## Ir$_7$Ru (Fm$\bar{3}$m, cubic)
vdW-DF2 results
calculated band gap: 0.00 eV

## GaAgRbF$_6$ (C2, monoclinic)
hybrid DFT (HSE06) results
calculated band gap: 0.00 eV

## Ge$_2$Si (Imm2, orthorhombic)
MS2 results
calculated band gap: 0.84 eV

## Zr$_3$HfN$_4$ (Pmmm, orthorhombic)
hybrid DFT (HSE06) results
calculated band gap: 0.00 eV

## Ga$_3$PAs$_2$ (I4/mmm, tetragonal)
TM results
calculated band gap: 0.00 eV

## Mg$_2$SeI$_2$ (P$\bar{3}$m1, trigonal)
RS-DDH results
calculated band gap: 3.76 eV

## AuSrBa$_2$ (P4/mmm, tetragonal)
DFT-PBEsol results
calculated band gap: 0.00 eV

## Ga$_2$FeTe$_4$ (P$\bar{4}$2m, tetragonal), -3.6% axial strain in the [001] direction
DFT (r2SCAN) results
remark: not the ground state; doubtful: the gap is so narrow that the bands may be crossed or inverted
calculated band gap: 0.02 eV

## GaAlAg$_4$Pd$_4$ (Cmmm, orthorhombic)
hybrid DFT (HSE06) results
calculated band gap: 0.00 eV

## W$_3$Al$_2$V (P4/mmm, tetragonal)
hybrid DFT (HSE06) results
calculated band gap: 0.00 eV

## W$_2$Pd$_2$TiHf (Imm2, orthorhombic), +2.25% axial strain in the [010] direction
SCAN results
calculated band gap: 0.00 eV

## TiPtSi (F-43m), +1% biaxial strain in the (001) plane, other dimensions held
WC results
calculated band gap: 0.84 eV

## AlTlZnSe$_3$Te (P1, triclinic)
DD-r2SCANH results
calculated band gap: 1.57 eV

## GaAl2B2N5 (Cm)
DSH results
calculated band gap: 5.04 eV

## BSiPN$_4$ (R3, rhombohedral), +3% biaxial strain parallel to (10$\bar{1}$0)
DFT-PBEsol results
calculated band gap: 3.85 eV

## HgCd$_2$Mg$_2$Te$_5$ (R3m, rhombohedral), -3.6% biaxial strain in (0001), no Poisson relaxation
r2SCAN+SOC results
calculated band gap: 0.86 eV

## ZrHf$_2$S$_6$ (Cm, monoclinic)
r2SCAN0 results
calculated band gap: 2.74 eV

## Zn$_3$V (P6$_3$/mmc, hexagonal)
hybrid DFT (HSE06) results
calculated band gap: 0.00 eV

## MgCd$_3$S$_2$Te$_2$ (R3m, rhombohedral)
DFT-PBEsol results
remark: doubtful: the gap is so narrow that the bands may be crossed or inverted
calculated band gap: 0.07 eV

## CuPt$_2$W (Pmmm, orthorhombic)
optB88-vdW results
calculated band gap: 0.00 eV

## YLuNi2Sb2 (P-4m2), 1 + 1 superlattice
LDA (VWN) results
calculated band gap: 0.24 eV

## Pb$_4$STe$_3$ (C2/m, monoclinic), -1.5% axial strain in the [010] direction
r2SCAN0 results
calculated band gap: 1.75 eV

## CuRhTi (C2/c, monoclinic), +3% biaxial strain parallel to (010)
DFT (r2SCAN) results
calculated band gap: 0.00 eV

## GaAl2N3 (P3m1), -3% uniaxial strain along [0001], other dimensions held
hybrid DFT (HSE06) results
calculated band gap: 4.37 eV
expt.: GaAl2N3 (alloy, P63mc): band gap 4.87 eV (film, optical transmittance and reflectance)